DFT results

compound & space group & case & functional & cell volume per atom [Å3/atom] & experimental value \\
\hline
Sc4As3S & Cmmm & +2% biaxial strain in the (001) plane & r2SCAN+SOC & 20.4 & - \\
HfNiP & P$\bar{6}$m2 & - & HISS+SOC & 14.1 & - \\
BaAg$_{3}$Ga & I4mm & - & r²SCAN & 24.1 & - \\
Ca$_{2}$MgSe$_{3}$ & Cc & - & MACE-MPA-0 (machine-learned potential) & 32.7 & - \\
Rb2Mg2AsSb & P4mm & - & optPBE-vdW & 31.8 & - \\
Zn$_{5}$AgSi & P4/mmm & - & HSE06 & 16.2 & - \\
Ti$_{4}$NiPd & P4/mmm & - & r²SCAN & 15.2 & - \\
W2SnSe3S2Te & Cm & - & optPBE-vdW & 24.4 & - \\
Cu$_{2}$CdSnSe$_{3}$Te & Cm & (010) in-plane biaxial strain of -1% & HSE06 & 25.9 & - \\
Fr$_{2}$Ga$_{2}$Sb$_{2}$O & C2/m & - & GGA-PBEsol & 30.7 & - \\
HfIr$_{5}$Al$_{4}$ & P4/mmm & - & HSE06 & 14.1 & - \\
zinc-blende AlAs & F-43m & +0.75% biaxial strain in the (110) plane & GFN1-xTB (tight binding) & 21.9 & unstrained AlAs (F-43m): volume 22.67 Å³/atom (diffraction) \\
CdHfN$_{2}$ & R$\bar{3}$m & (0001) in-plane biaxial strain of +0.8% & r2SCAN+SOC & 12.8 & - \\
Ca$_{2}$Li$_{2}$SeTeF$_{2}$ & P4mm & - & LDA & 17.2 & - \\
ZrNi2Cu3 & P6/mmm & - & GGA-PBEsol & 12.9 & - \\
Cu3AsSe4 & P-43m & - & r²SCAN & 21.5 & - \\